| Crystal | Space group | Case | Functional | Remark | Result | lab value |
|---|---|---|---|---|---|---|
| S4 V5 | #87 | - | DFT (PBEsol) | - | lattice constant a 8.857 Å; lattice constant c 3.116 Å; density 5.202 g/cm³; mean distance to the nearest neighbour 2.320 Å; shortest distance between two atoms 2.300 Å | a = 8.988, c = 3.224 Å (diffraction) |
| CuInTe2 | I-42d | - | DFT (PBE) | doubtful: it includes the strain energy of another functional's geometry | formation energy -0.26 eV per atom | formation enthalpy = -107.1 kJ/mol |
| Hg4 Se1 Te4 Zn1(11-20) | #160 | d_slab = 4.5 Å | DFT-LDA | doubtful: it includes the strain energy of another functional's geometry | surface energy 0.23 J/m² | - |
| CaAgAs | P31m | neutral As vacancy (next to 6 Ag and 3 Ca), 27-atom cell | r2SCAN meta-GGA | doubtful | net spin moment of the cell 0.003 μB; largest spin moment on one atom 0.000 μB | - |
| β-Co | - | - | RPBE | - | magnetic moment 1.68 μB per atom | saturation moment per atom = 1.739 μB (fcc) |
| Mg1 O4 Sc2 | #227 | neutral Vac_O defect, relative to the pure elements, supercell of 28 atoms | DFT (PBEsol) | - | formation energy 6.74 eV | - |
| Bi2 Sn3(0001) | #164 | d_slab = 21.0 Å | r2SCAN+SOC | doubtful: it includes the strain energy of another functional's geometry | surface energy 0.12 J/m² | - |
| InGaAlSb3 | P3m1 | neutral Sb vacancy (next to 1 Al and 3 In), 24-atom cell | r2SCAN meta-GGA | doubtful: the moment doesn't fit the electron count, so bands are partly filled on this k-mesh | net spin moment of the cell 0.693 μB; largest spin moment on one atom 0.069 μB | - |